Computed values

| formula | space group | system | functional | computed band-gap energy [eV] | lab value |
|---|---|---|---|---|---|
| In2AlN3 | P3m1, #156 | under uniaxial strain of -1% in the [0001] direction | GLLB-SC | 1.20 | - |
| Ba2SrGa3 | P-1, #2 | - | r²SCAN+SOC | 0.00 | - |
| CdAt2 | P42/nmc, #137 | - | HSEsol | 2.02 | - |
| CaTlInBrCl3 | Cm, #8 | - | DD-RSH-CAM | 5.06 | - |
| InGaZnO4 (IGZO) | R3m, #160 | - | DD-r²SCANH | 3.72 | InGaZnO4 (R-3m): band gap = 3.5 eV (single crystal) |
| ordered Na0.8K0.2I | Immm, #71 | - | HSE06 | 4.58 | - |
| 3R-molybdenum disulfide | R3m, #160 | [1-100]–[0001] shear strain: +3.6% | RS-DDH | 1.43 | - |
| YNi2P2 | P-3m1, #164 | - | PBEsol+DMFT | 0.00 | - |
| ordered Mg0.75Zn0.25O | P3m1, #156 | under uniaxial strain of +1% in the [0001] direction | mBJ | 3.87 | - |
| CaZnAsN | P4/nmm, #129 | - | HSE03 | 0.00 | - |
| Nb5Pb | Cmmm, #65 | - | HSE06 | 0.00 | - |
| ordered In0.5Ga0.5YN2 | R3m, #160 | - | HSE06 | 1.72 | - |
| SrPt3Al2 | P6/mmm | - | LDA | 0.00 | - |
| ZrNb2Mo3 | P4/mmm | - | HSE06 | 0.00 | - |
| AlGa3TiO8 | Cm, #8 | - | r²SCAN | 3.00 | - |
| CuAgIn2Se4 | I-4, #82 | - | HSE06 | 0.85 | CuAgIn2Se4 (alloy, I-42d): band gap = 1.09 eV (film, 300 K, optical transmission) |